Simulation summary

Crystal  Space group  Case  Theory  Remark  Result  experiment
Hf₂SiAsTe₂  P-4m2  sheet, 1 layer thick  PET-OMAD-S (machine-learned potential)  doubtful: it includes the strain energy of another functional's geometry  formation energy -0.79 eV/atom  -
Cs2BaSn2S4  C2/m  (010) surface, 8.3 Å film  DFT (PBEsol)  -  surface energy 0.25 J/m2  -
Mg2YPd  Cmcm  -  DFT (PBEsol)  without LO-TO splitting  highest zone-center phonon 262 cm-1  -
SrLa2O4  Cmcm  Ba substituting for La, 25% Ba  TASK  doubtful: the cells may differ in a second way, such as a distortion that only some of them made, so their differences needn't come from the stated change  largest spin moment on one atom 0.478 μB  -
H2HgNCl  Pmma  -  HSE06+D3  -  lattice constant a 6.791 Å; lattice constant b 4.387 Å; lattice constant c 5.078 Å; density 5.534 g/cm³; mean distance to the nearest neighbour 1.489 Å; mean spacing of the layers 5.077 Å  H2HgNCl (phase not stated): density 5.7 g/cm³ (293 K)
Zn₂TeSe  P4mm  -  rVV10  -  bulk modulus 26 GPa  -
CsFe2S3  C2/m  neutral Fe vacancy, 24-atom cell, from the pure elements  DFT (PBEsol)  -  formation energy 2.36 eV  -
TiNi2  P63/mmc  (10-10) surface, 8.1 Å film  HSE03  doubtful: it includes the strain energy of another functional's geometry  surface energy 2.24 J/m2  -
γ-trisilicon tetranitride  Fd-3m  Sb_{Si} defect (4-fold site), Sb doping level: 16.7%  DFT-LDA  -  calculated widest gap near the Fermi level 2.376 eV; calculated gap between filled and empty levels 0.000 eV  undoped Si3N4 (cubic spinel, Fd-3m): band gap 4.8 eV (powder, soft X-ray absorption and emission spectroscopy)
NbWMo₃  I4mm  -  PET-OMat-S (machine-learned potential)  -  volume 16.3 Å³/atom  -
CuIn₂Sb₂  P2₁/c  -  DFT (PBEsol)  -  bulk modulus 57 GPa  -
HfZrVTe₆  R3  -  r²SCAN+D3(BJ)  -  volume 28.9 Å³/atom  -
Mg3Y3Au2Cu  P-62m  (10-10) surface, 19.6 Å film  WC  doubtful: it includes the strain energy of another functional's geometry  surface energy 1.53 J/m2  -
MgCd₂SnO₄  Amm2  Cd_{Mg} (q = 0) defect, 32-atom supercell, referenced to the pure elements  DFT-LDA  doubtful: it includes the strain energy of another functional's geometry  formation energy 3.20 eV  -
Nb3Se4  P63/m  Li substituting for Nb, 1 in 12  DFT (PBEsol)  -  lattice constant a 10.02 Å; lattice constant c 3.463 Å; mean distance from the doped site to its 8 nearest neighbours 2.744 Å; change in volume per atom 0.815 %  -
In₅N₂P₂Sb  I-4m2  -  r2SCAN meta-GGA  doubtful  density of states within about 0.2 eV of the Fermi level 0.174 states/eV per atom  -